Computed values

Calculations on zirconium silicate [No. 166] with PBE yield an atomic volume of 22.9 A^3/atom. Experiment gives ZrSiO4 (I41/amd) a volume of 10.86 Å³/atom (diffraction).

Calculations on TaPtGe [P4/nmm] with PBEsol yield an atomic volume of 16.7 A^3/atom.

Calculations on InScN2 [Cm] (on the lattice of InGaN2) with PBE yield a conduction-band effective mass of 0.36 mₑ.

With HSE06@PBE, we obtain for SnSiO4 [No. 5] a computed lowest direct bandgap of 4.139 eV.

Calculations on Si5C3Ge2 [I-4m2] (+3.6% uniaxial strain along [001], other dimensions held) with PBEsol (remark: doubtful) yield an E_strained − E_unstrained of 13.13 meV per atom.

Calculations on PdTa2S2Se4 [No. 12] (+2% (010) biaxial strain) with PBE+D3(BJ) yield an atomic volume of 21.3 A^3/atom.

Calculations on Ga3Al2Sb3As2 [No. 160] with LDA yield an atomic volume of 25.8 A^3/atom.

With PET-MAD-S 1.6+D3(BJ) (machine-learned potential), we obtain for MgZnNF [No. 187] an E_form of -1.48 eV/atom.

Calculations on Ag2ZnSnTe4 [No. 121] ([001] axis strained uniaxially by -1.5%) with PBE yield an E_strained − E_unstrained of 0.578 meV per atom and an axial stress under uniaxial loading (tensile positive) of -0.362 GPa.

With PBE, we obtain for Al2PAs [R3m] (+2.4% biaxial strain in the (0001) plane) a lowest ω_opt(Γ) (< 0 if imaginary) of 91.88 1/cm and an ε∞ (isotropic average) of 8.988.

With PBE, we obtain for InAlPAs [No. 160] (shear strain of +4.5% between the [1-100] and [0001] directions) a lowest ω_opt(Γ) (< 0 if imaginary) of 68.34 1/cm.

Calculations on Ba2TiSi2O8 [No. 100] (-0.75% (100) biaxial strain) with LDA yield an E_strained − E_unstrained of 0.773 meV per atom and an average in-plane stress (tensile positive) of -1.071 GPa.

With PBEsol+U, we obtain for HfSi3O8 [No. 160] an atomic volume of 20.0 A^3/atom.

Calculations on AlIn2Ga3N6 [No. 8] ([100] axis strained uniaxially by +1%) with LDA yield a reciprocal of the direction-averaged inverse hole effective mass of 0.381 mₑ, an E_strained − E_unstrained of 0.905 meV per atom and an axial stress under uniaxial loading (tensile positive) of 2.363 GPa.

With LDA, we obtain for WReS3Se [No. 156] a N(E) within ~0.4 eV of EF of 0.451 states/eV per atom and a highest spin magnetic moment among all atomic sites of 0.000 μB.

Calculations on HgI2-type zinc chloride with PBE+D3(BJ) yield an atomic volume of 24.0 A^3/atom. Experiment gives ZnCl2 (P21/c) a volume of 25.33 Å³/atom (diffraction).